Calculated properties

MoCdTeO6 (space group P-421m, no. 113) / r²SCAN+D4 / average volume per atom 14.0 A^3/atom; vs experiment: volume 14.07 Å³/atom (293 K, diffraction)
carlinite (Tl2S) / r²SCAN / average volume per atom 30.6 A^3/atom; vs experiment: volume 28.71 Å³/atom (diffraction)
farringtonite Mg3P2O8 (space group P21/c, no. 14) / revPBE / average volume per atom 13.1 A^3/atom; vs experiment: volume 12.24 Å³/atom (296 K, diffraction)
CrB-type NiPr / OFR2 / average volume per atom 21.6 A^3/atom; vs experiment: volume 22.06 Å³/atom (diffraction)
cotunnite (PbCl2) (space group Pnma) / r²SCAN+rVV10 / average volume per atom 25.8 A^3/atom; vs experiment: volume 25.91 Å³/atom (diffraction)
calcite-type VBO3 (space group R-3c) / vdW-DF2 / average volume per atom 9.5 A^3/atom; vs experiment: volume 8.64 Å³/atom (diffraction)
potassium hydride (KH) (space group Fm-3m, no. 225) / vdW-DF2 / average volume per atom 22.7 A^3/atom; vs experiment: volume 23.15 Å³/atom (diffraction)
intermetallic Pd2ZrSn (space group Fm-3m, no. 225) / BLYP / average volume per atom 19.2 A^3/atom
mullite-type Fe4Bi2O9 / r²SCAN+U / average volume per atom 13.7 A^3/atom; vs experiment: volume 13.43 Å³/atom (diffraction)
rock-salt BaTe / r²SCAN+rVV10 / average volume per atom 43.2 A^3/atom; vs experiment: volume 42.62 Å³/atom (diffraction)
lanthanum boride (LaB4) (space group P4/mbm, no. 127) / HSEsol / average volume per atom 10.9 A^3/atom; vs experiment: volume 11.21 Å³/atom (diffraction)
palmierite-type Sr3P2O8 / RPBE / average volume per atom 13.9 A^3/atom; vs experiment: volume 12.76 Å³/atom (300 K, diffraction)
Hg3Se2Br2 (space group C2/m, no. 12) / vdW-DF-cx / average volume per atom 28.7 A^3/atom; vs experiment: volume 28.79 Å³/atom (diffraction)
ScRh3 (space group Pm-3m) / GGA-PBE / average volume per atom 15.1 A^3/atom; vs experiment: volume 14.81 Å³/atom (diffraction)
hcp Co / r²SCAN, at 300 K with vibrations / average volume per atom 10.8 A^3/atom; vs experiment: volume 11.08 Å³/atom (diffraction)
CuLaOS (space group P4/nmm, no. 129) / r²SCAN / average volume per atom 16.9 A^3/atom; vs experiment: volume 17.00 Å³/atom (diffraction)
rynersonite (Ta2CaO6) / GGA-PBE / average volume per atom 12.8 A^3/atom; vs experiment: volume 12.41 Å³/atom (diffraction)
rock-salt YS (space group Fm-3m, no. 225) / vdW-DF2 / average volume per atom 22.6 A^3/atom; vs experiment: volume 20.65 Å³/atom (diffraction)
rhenium boride (Re3B) (space group Cmcm, no. 63) / GGA-PBE / average volume per atom 12.5 A^3/atom; vs experiment: volume 12.21 Å³/atom (diffraction)
calcium zinc nitride (CaZn2N2) (space group P-3m1, no. 164) / r²SCAN / average volume per atom 12.3 A^3/atom
Ca4GdO10B3 (space group Cm, no. 8) / PBE0 / average volume per atom 12.6 A^3/atom; vs experiment: volume 12.49 Å³/atom (diffraction)
MgTa2O6 (space group P42/mnm) / HSE / average volume per atom 11.4 A^3/atom; vs experiment: volume 11.38 Å³/atom (diffraction)
orthorhombic SnCd2O4 / PBE0 / average volume per atom 12.7 A^3/atom; vs experiment: volume 12.51 Å³/atom (diffraction)
thallium lead iodide (TlPbI3) (space group Cmcm, no. 63) / vdW-DF-cx / average volume per atom 40.0 A^3/atom; vs experiment: volume 40.81 Å³/atom (diffraction)